Simulation summary

- L12 FePt₃ (Pm-3m), [111] axis strained uniaxially by +0.8%: mBEEF (remark: not the ground state) atomic volume 14.2 Å3/atom; vs measured: unstrained FePt3 (Pm-3m): volume 14.42 Å³/atom (diffraction)
- potassium hexafluoroantimonate (KSbF₆) (R-3): HISS atomic volume 16.0 Å3/atom